crystal & symmetry & system & theory & remark & V/N [Å^3/atom] & lab value \\
\hline
Hf$_2$TiN$_2$O & #139 & - & DFT (PBEsol) & - & 10.8 & - \\
Ti5AlSiC3 & R3m & - & SevenNet-l3i5 (machine-learned potential) & - & 12.9 & - \\
SnReS$_4$ & #187 & - & vdW-DF-C09 & - & 19.4 & - \\
ordered In$_{0.25}$Ga$_{0.5}$Al$_{0.25}$As & #8 & +0.75% uniaxial strain parallel to [001] & DFT-LDA & - & 23.5 & - \\
Pt$_3$Al & #221 & +1.6% isotropic strain within the (001) plane & revPBE & - & 15.4 & - \\
PbSi4C5 & I-4m2 & - & PET-OMat-S (machine-learned potential) & - & 11.8 & - \\
ZnSnO3 & Cm & - & rigid-ion Morse (force field) & doubtful: it relaxed to a cell whose proportions differ from the given one's by over 8% & 12.2 & - \\
Mg2Pb2SeTe3 & Fmm2 & - & PET-OMAD-S (machine-learned potential) & - & 37.5 & - \\
Cr3Si-type triniobium aluminide & - & -3% isotropic strain within the (001) plane & DFT (PBEsol) & - & 16.4 & - \\
LiLaV$_2$O$_7$ & #119 & - & r2SCAN meta-GGA & - & 11.7 & - \\
Co2NiSi6 & P-3m1 & at 4 GPa & SevenNet-0 (machine-learned potential) & - & 12.7 & - \\
platinum monogermanide & #216 & - & DFT-LDA & - & 20.8 & PtGe (Pnma): volume 16.08 Å³/atom (diffraction) \\